Computed values

Compound & Space group & Case & Functional & Remark & Result & observed \\
\hline
tetragonal magnesium palladium telluride (MgPd$_5$Te) & #123 & (001)-oriented surface & r²SCAN & on (001), S next to Pd, H to Mg and Pd & final-state energy for H$_2$S dissociation onto adjacent sites (r2SCAN) -0.68 eV & - \\
tetragonal lithium magnesium rhodium fluoride (LiMg$_4$RhF$_{12}$) & #109 & - & r²SCAN & - & bulk modulus B$_0$ 94 GPa & - \\
triclinic LiSiSe$_2$ & #2 & - & the study of doping limits (r²SCAN, against HSE06's band edges) & - & n-type doping limit below the conduction band minimum 0.72 eV; p-type pinning energy relative to the VBM 0.85 eV; lower of the n-type and p-type doping limits 0.72 eV & - \\
famatinite (Cu$_3$SbS$_4$) & - & - & HSE06 & - & theoretical direct gap E$_g$^dir 0.43 eV; theoretical energy gap including spin-orbit interaction 0.42 eV & optical gap 0.9 eV (roughly, at room temperature, by diffuse reflectance, on a polycrystal), band gap 0.74 eV (famatinite, 298 K) \\
trigonal GeSi$_3$O$_8$ & #154 & (10$\bar{1}$0)-oriented surface & r²SCAN & - & valence band maximum below the vacuum level 8.05 eV & - \\
cubic FeCuAl$_2$ intermetallic & #225 & - & r²SCAN & - & theoretical band-gap energy 0.00 eV & - \\
half-Heusler CoHfSb & #216 & - & r²SCAN & - & bulk modulus B$_0$ 153 GPa & - \\
SnInCuS$_4$ thiospinel & #74 & - & r²SCAN & - & rigidity modulus 36 GPa; tensile modulus 93 GPa & - \\
triclinic copper molybdenum oxide (Cu$_2$Mo$_4$O$_{13}$) & #2 & - & r²SCAN & - & formation energy from the elements -1.80 eV/atom & - \\
tetragonal magnesium zinc oxide (Mg$_3$ZnO$_4$) & #139 & ion: Mn2+, site: Mg & r²SCAN+U, scaled to measurement & - & E$_{em}$(Mn²⁺) from r²SCAN+U 1.69 eV & - \\
monoclinic thulium tungsten nitride (TmWN$_3$) & #15 & - & r²SCAN & - & effective static dielectric constant seen by a point charge 14.4 & - \\
Ni7Pd3Au2 & P-1 & - & r²SCAN & - & rigidity modulus 43 GPa; tensile modulus 118 GPa & - \\
rhombohedral Al$_4$PS$_3$Cl$_3$ & #166 & - & r²SCAN+rVV10 & - & formation energy from the elements -1.26 eV/atom & - \\
tetragonal technetium germanide (Tc$_3$Ge) & #136 & (100)-oriented surface, slab: large & r²SCAN & - & energy of nitrogen adsorption with the regularized-restored SCAN (r²SCAN) functional -1.72 eV; energy of oxygen adsorption with the regularized-restored SCAN (r²SCAN) functional -1.28 eV; r2SCAN adsorption energy of N relative to that of O -0.44 eV & - \\
TaW2B2 & P4/mbm & (221) surface & r²SCAN & - & surface energy 2.98 J/m^2 & - \\
Sr2Ti6O13 & C2/m & - & r²SCAN+U+rVV10 & - & volume per atom 12.3 Å^3/atom & volume 12.38 Å³/atom (diffraction) \\
Ti35VBeGe35 & P1 & - & r²SCAN & - & calculated density 6.24 g/cm³; formation energy ΔE$_{cp}$ relative to the most competing phases 50 meV/atom; E$_{coh}$ 4.89 eV/atom; density of states at the Fermi level 0.26 per eV per atom & - \\
wolframite-type GaTaO4 & P2/c & (111) surface & r²SCAN & - & surface energy 1.04 J/m^2 & - \\
orthorhombic La$_3$GeC & #62 & - & r²SCAN & - & calculated density 6.49 g/cm³; formation energy ΔE$_{cp}$ relative to the most competing phases 49 meV/atom; E$_{coh}$ 5.20 eV/atom; density of states at the Fermi level 0.57 per eV per atom & - \\
trigonal CoFe$_5$ZrHfSc & #164 & - & r²SCAN & - & largest atomic magnetic moment 2.57 Bohr magnetons; saturation magnetisation μ_0M_s 0.93 T; absolute spin polarisation at the Fermi level 0.00 %; min(E$_{non}$-FM) − E$_{FM}$ 92 meV per magnetic atom & - \\
tetragonal barium tin antimonide (BaSnSb$_2$) & #140 & (312)-oriented surface & r²SCAN+rVV10 & - & surface energy 0.61 J/m^2 & - \\
VTc2Ga & Fm-3m & - & r²SCAN+rVV10 & - & volume per atom 13.7 Å^3/atom & - \\
rhombohedral cesium zirconium nitride (CsZr$_4$N$_5$) & #166 & (0001)-oriented surface & r²SCAN & - & E$_{vac}$ − E$_F$ 2.18 eV & - \\
rhombohedral tin oxide (Sn$_2$O$_3$) & #160 & - & HSE06 & - & formation energy from the elements -1.32 eV/atom & - \\